Computed values

Compound & Symmetry & System & Method & Remark & Result & experimental value \\
\hline
BaMnCoGa$_{2}$P & P4/nmm & - & r²SCAN & - & maximum local moment m$_{max}$ 3.72 μ_B; magnetization 0.00 T; magnitude of the spin polarisation of the Fermi-level density of states 0.00 %; min(E$_{non}$-FM) − E$_{FM}$ -218 meV per magnetic atom & - \\
ZnSiSb2 & R3m & - & r²SCAN+D4 & - & elastic shear modulus 23 GPa; Young's modulus 61 GPa & - \\
Hf$_{2}$Te$_{5}$ & R-3m & - & r²SCAN+rVV10 & - & enthalpy of formation -0.6 eV per atom & - \\
Mn$_{3}$B$_{4}$(015) & Immm & - & r²SCAN & - & γ$_{surf}$ 2.5 J m-2 & - \\
MgAuAs & Pnma & (111) surface & r²SCAN+rVV10 & - & E$_{vac}$ − E$_{F}$ 4.2 eV & - \\
V2NiH6 & Cm & - & r²SCAN & - & V/N 6 Å³ per atom & - \\
Cr2Hg2C & P-3m1 & - & r²SCAN & - & density ρ 11.36 g/cm^3; energy above the convex hull of competing phases 59 meV atom⁻¹; cohesive energy E$_{c}$ 3.05 eV per atom; density of states at the Fermi level 0.35 per eV per atom & - \\
Ti$_{3}$CrN & Pm-3m & - & r²SCAN & - & bulk elastic modulus 160 GPa & - \\
Cs$_{2}$BiCu$_{3}$F$_{11}$ & Cm & - & HSE06 & - & V/N 18 Å³ per atom & - \\
BaZrNbSe$_{5}$ & P-1 & - & r²SCAN & the magnetic order is undecided & maximum local moment m$_{max}$ 0.22 μ_B; magnetization 0.01 T; magnitude of the spin polarisation of the Fermi-level density of states 30 %; min(E$_{non}$-FM) − E$_{FM}$ 0.0 meV per magnetic atom & - \\
Zn$_{2}$WO$_{5}$ & I4$_{1}$/amd & - & r²SCAN & - & magnetic moment 0.0 Bohr magnetons per atom & - \\
Cd$_{3}$TeSe$_{2}$ & Fdd2 & - & r²SCAN+rVV10 & - & bulk elastic modulus 50 GPa & - \\
WNi$_{4}$ & I4/m & - & r²SCAN & - & calculated band gap 0.0 eV & - \\
NaSrBiSe$_{3}$ & C2/m & - & r²SCAN & - & bulk elastic modulus 40 GPa & - \\
Mg$_{2}$BeO$_{3}$ & Pmn2$_{1}$ & - & r²SCAN & - & density ρ 3.43 g/cm^3; energy above the convex hull of competing phases 39 meV atom⁻¹; cohesive energy E$_{c}$ 5.56 eV per atom & - \\
BaRh$_{2}$Ge$_{2}$As$_{4}$ & P-1 & - & r²SCAN & - & enthalpy of formation -0.5 eV per atom & - \\
TiNb$_{2}$O$_{4}$ & R-3m & - & r²SCAN+U & - & magnetic moment 0.0 Bohr magnetons per atom & - \\
CsLiGe2 & Fd-3m & (311) surface & r²SCAN & may be polar & γ$_{surf}$ 0.4 J m-2 & - \\
BiMoS$_{3}$ & P1 & - & r²SCAN+rVV10 & - & enthalpy of formation -0.7 eV per atom & - \\
ScBrCl(11-28) & P6$_{3}$mc & - & r²SCAN+rVV10 & - & γ$_{surf}$ 0.4 J m-2 & - \\
D019 Fe3Ge & P63/mmc & - & r²SCAN & - & magnetic moment 1.9 Bohr magnetons per atom & net moment = 1.64 μB/atom (give or take 0.09, at 5 K, by vibrating-sample magnetometry, on a polycrystal) \\
NaInSnO$_{4}$ & Pmc2$_{1}$ & - & HSE06 & - & V/N 12 Å³ per atom & - \\
Fe2GaVO6 & R3 & - & HSE06 & - & calculated band gap 1.9 eV & - \\
Hf7Si & Im-3m & - & r²SCAN & - & enthalpy of formation 0.0 eV per atom & - \\
Ca$_{3}$ScAlSb$_{4}$ & Cmc2$_{1}$ & - & r²SCAN & - & enthalpy of formation -1.0 eV per atom & - \\
HfNbMn$_{4}$(0001) & P6$_{3}$mc & - & PBEsol & - & γ$_{surf}$ 3.2 J m-2 & - \\
Cr$_{8}$Ga$_{4}$CN$_{3}$ & P6$_{3}$/mmc & double counting: fixed, bands: pbesol, kelvin: 600 & PBEsol+DMFT at 600 K with a fixed double counting, paramagnetic & - & DMFT bandgap E$_{g}$ in the PM phase 0.0 eV; local magnetic moment at long times in dynamical mean-field theory 2.11 μ_B; instantaneous local moment from dynamical mean-field theory 2.78 μ_B & - \\
CrMoO$_{3}$(100) & P2/c & - & r²SCAN+U & - & γ$_{surf}$ 1.6 J m-2 & - \\
MgReN$_{3}$ & C2/c & - & r²SCAN & - & bulk elastic modulus 34 GPa & - \\
Cu$_{3}$ZnO$_{4}$ & P4$_{2}$/mmc & - & r²SCAN & - & V/N 11 Å³ per atom & - \\
ScAlTiO$_{5}$ & Pbam & - & r²SCAN & - & density ρ 4.05 g/cm^3; energy above the convex hull of competing phases 95 meV atom⁻¹; cohesive energy E$_{c}$ 6.71 eV per atom & - \\
CrTa$_{2}$O$_{7}$ & I-4m2 & u: 8.5, double counting: following, bands: r2scan, kelvin: 600 & r²SCAN+DMFT at 600 K with U = 8.5 eV & - & DMFT magnetic-ion character of the band-edge states (lesser of the two edge values, 0 if there is no gap or a broad band defines it) 0.00 % & - \\